Simulation summary

hybrid DFT (HSE06) predicts that Rb$_2$CuCrI$_6$ (space group P-3m1) has an average volume per atom of 39.0 Å^3/atom.
HSE06@PBE gives CsLuCl2Br2 (space group R3m) (at 0.5 GPa) a calculated bandgap of 5.57 eV.
optPBE-vdW predicts that UIr (space group P2$_1$/c) (uniaxially strained by +4.5% along [010], zero transverse strain) has a magnetic moment of 0.79 μ_B/atom. In experiments on unstrained UIr (P21/c), the saturation moment per atom is 0.25 μB (2 K, magnetisation along the easy axis).
vdW-DF2 predicts that AlO (space group Imm2) (-3% (010) biaxial strain) has an effective mass of electrons of 0.81 m0.
SCAN predicts that L10 PtFe (space group P4/mmm) (remark: not the ground state) has a magnetic moment of 0.00 μ_B/atom. Measurements on PtFe (P4/mmm) find a net moment of 1.7 μB/atom.
DFT (r2SCAN) predicts that ZrFeC$_2$ (space group P4/nmm) has a calculated bandgap of 0.00 eV.
DFT-PBEsol gives Sr$_4$PBiO (space group I4mm) a bulk modulus B of 44 GPa.
DFT-PBEsol gives CaScSn6 (space group P4/mmm) an average DOS within approximately ±0.2 eV of the Fermi level of 0.432 states/eV per atom.
hybrid DFT (HSE06) gives Cd$_2$SnPbP$_3$Sb (space group P1) a calculated bandgap of 0.26 eV.
DFT-PBEsol gives Ba2RuFeO6 (space group Fm-3m) (+0.75% uniaxial strain along [111]) an average DOS within approximately ±0.2 eV of the Fermi level of 0.701 states/eV per atom, a spin polarization near the Fermi level of 60.17 %, a highest spin moment of any atom of 3.710 μ_B, an E(ε) − E(0) of -4.133 meV per atom and a uniaxial normal stress (compression negative) of 1.462 GPa.
HSE06+D3 gives C$_{10}$H$_4$F$_2$O$_2$S (space group Pnma) (under an applied pressure of 3 GPa) a distance from fluorine to the furthest atom in its first coordination sphere of 1.349 Å and a volume strain ε$_V$ of -14.26 %.
DFT (r2SCAN) predicts that MnCu$_5$ (space group Cmmm) has a polycrystalline P-wave velocity of 5.019 km/s, an isotropic aggregate V$_S$ of 2.500 km/s and a Debye temperature from elastic wave velocities of 364.6 K.
DFT (r2SCAN) predicts that NaLiRu2Se6 (space group C2) has a mass density of 5.501 g/cm³, an average nearest-neighbor distance of 2.507 Å, a unit-cell edge length a of 6.189 Å, a cell parameter along the b axis of 10.63 Å, a length of lattice vector c of 6.553 Å and a conventional unit cell angle β of 98.84 degrees.
vdW-DF2 gives Rh$_2$Co (space group C2/m) (under uniaxial strain of +1.5% in the [010] direction) a magnetic moment of 0.70 μ_B/atom.
DFT (r2SCAN) gives CdTiCl6 (space group R-3) an average volume per atom of 23.6 Å^3/atom.
PET-OMAD-S (machine-learned potential) gives LaOs$_2$Hg$_2$C (space group P4/mmm) a bulk modulus B of 173 GPa.